Simulation summary

rev-vdW-DF2 gives KLiTe (P4/nmm) (+1.5% isotropic strain within the (001) plane) an average volume per atom of 29.9 A^3/atom. In the lab, unstrained KLiTe (P4/nmm) shows a volume of 30.12 Å³/atom (diffraction). rev-vdW-DF2 gives HgZnSe<sub>2</sub> (P-4m2) a relative energy E<sub>rel</sub> (reference: P-3m1 structure) of -131.3 meV atom⁻¹. r2SCAN predicts that BiScO<sub>3</sub> (bismuth scandate) (R-3c) has an a-axis lattice constant of 5.739 angstrom, a c-axis length of 13.78 angstrom, a D<sub>calc</sub> of 7.652 g/cm³ and a mean distance to the closest neighbouring atom of 2.136 angstrom. MACE-MPA-0 (machine-learned potential) gives BaCaSn2O6 (P4/mmm) a G<sub>VRH</sub> of 80.13 GPa, a polycrystalline Young's modulus (Hill) of 202.3 GPa, an elastic constant C<sub>11</sub> of 262.8 GPa, an elastic constant C<sub>12</sub> of 87.46 GPa, an elastic constant C<sub>13</sub> of 77.55 GPa and an elastic constant C<sub>33</sub> of 266.6 GPa. revPBE predicts that Sr<sub>2</sub>HfMoN<sub>4</sub> (C2/m) has an average volume per atom of 13.8 A^3/atom. SevenNet-l3i5 (machine-learned potential) gives MgZnGe2O6 (C2/c) a G<sub>VRH</sub> of 38.66 GPa, a polycrystalline Young's modulus (Hill) of 95.64 GPa, a VRH Poisson's ratio of 0.237, a polycrystalline P-wave velocity of 4.874 km s⁻¹, a v<sub>t</sub> (polycrystal) of 2.862 km s⁻¹ and a Debye temperature from elastic constants of 416.7 K. SevenNet-l3i5 (machine-learned potential) predicts that SrMg<sub>2</sub>N<sub>2</sub> (P4mm) has a min. optical phonon freq. at Γ (imag. as negative) of 45.29 1/cm. GLLB-SC predicts that Ga3AlN4 (Pmc21) (+3% uniaxial strain along [100]) has a calculated lowest direct bandgap of 3.479 eV. In the lab, Ga3AlN4 (alloy, P63mc) shows a band gap of 3.95 eV (film, 106 nm, 300 K, spectroscopic ellipsometry). PBEsol predicts that CrFeB8 (C2/m) (remark: doubtful) has an electronic density of states near the Fermi level (within about 0.2 eV) of 0.109 states/eV per atom. r2SCAN predicts that B<sub>4</sub>NP<sub>3</sub> (R3m) has a formation enthalpy of -0.32 eV per atom. PBE predicts that LaScBiAlO6 (R3) (+3.6% shear strain between [11-20] and [1-100]) has a calculated bandgap of 2.42 eV. PBEsol gives YScIn<sub>2</sub>N<sub>4</sub> (R-3m) (uniaxial strain ∥ [11-20]: -4.5%, transverse dimensions constant) a total energy per atom referenced to zero strain of 30.92 meV atom⁻¹ and a uniaxial normal stress (compression negative) of -18.33 GPa. BLYP gives Pb<sub>3</sub>ZrTi<sub>2</sub>O<sub>9</sub> (Pmm2) (remark: doubtful: it includes the strain energy of another functional's geometry) a formation enthalpy of -2.43 eV per atom. SevenNet-l3i5 (machine-learned potential) gives Ba<sub>2</sub>Nb<sub>2</sub>O<sub>7</sub> (Cmc2<sub>1</sub>) a formation enthalpy of -2.82 eV per atom. MEAM (force field) gives CoFe (Cmmm) a relative energy E<sub>rel</sub> (reference: Imma structure) of 5.45 meV atom⁻¹. PBEsol gives ScTaO4 (P21) (+4.5% biaxial strain in the (100) plane) a hole effective mass m<sub>h</sub>* harmonically averaged over directions of 1.013 m0, a total energy per atom referenced to zero strain of 48.37 meV atom⁻¹ and a half-trace of the in-plane stress tensor (compression negative) of 14.66 GPa.